compound	symmetry	theory	remark	result	experimental value
BLi2Pd3	P4332, no. 212	BEEF-vdW	-	energy of formation -0.43 eV per atom	-
Al2CuO4 spinel	-	PBE+D3	-	lattice constant a 8.107 Å	a = 8.079 Å (spinel, quenched from 1173 K, X-ray diffraction)
columbite MnNb2O6	-	r2SCANh	in its own antiferromagnetic order	net moment 0.00 μB per atom	-
orthorhombic SeSn	Pnma, no. 62	DFT-r2SCAN	-	volume 28.3 Å³ per atom	SeSn (Fm-3m): volume = 27.27 Å³/atom (diffraction)
Ba2O15P5Rb	Pc, no. 7	DFT-r2SCAN	-	cohesive energy 5.45 eV per atom	-
CdCl2-type I2Ni	R-3m, no. 166	rVV10	-	spin moment of Ni 1.24 μB	ordered moment = 1.6 μB (for Ni, at 4.2 K)
chalcopyrite AgFeSe2	I-42d, no. 122	optB86b-vdW	-	spin moment of Fe 3.03 μB	-
half-Heusler CoSnTi	-	AM05	-	net moment 0.00 μB per atom	saturation moment per atom = 0.119 μB (C1_b half-Heusler)
wurtzite-derived N3PZn2	-	rev-vdW-DF2	-	lattice constant a 9.352 Å; lattice constant b 5.467 Å; lattice constant c 4.969 Å	a = 9.418, b = 5.44, c = 4.948 Å (powder X-ray diffraction, on the paper's own axes)
thiospinel CuRh2S4	-	HSE06+D3	-	energy of formation -0.62 eV per atom	-
NaCl-type CTh	-	DFT-r2SCAN	-	energy of formation -0.41 eV per atom	formation enthalpy = -125.5 kJ/mol, or -0.6504 eV/atom (cubic, 298 K)
S2Zn	Pa-3, no. 205	r2SCAN+rVV10	-	volume 17.3 Å³ per atom	-
wolframite-type MgO4W	P2/c, no. 13	B3LYP	-	computed least direct gap 5.20 eV	band gap = 4.06 eV (wolframite, monoclinic)
celestite (O4SSr)	-	r2SCAN0	-	static permittivity 15.8	static permittivity = 7.7 (celestine, single crystal, principal axis 1)
rocksalt AgF	-	MS2	-	energy of formation -0.81 eV per atom	formation enthalpy = -1.06 eV/atom (rock salt (B1), 298.15 K)
rocksalt FNa	Fm-3m, no. 225	B3LYP	-	elastic constant C33 101 GPa; elastic constant C44 29.2 GPa; elastic constant C66 29.2 GPa	C44 = 28 GPa (single crystal, 298 K, adiabatic)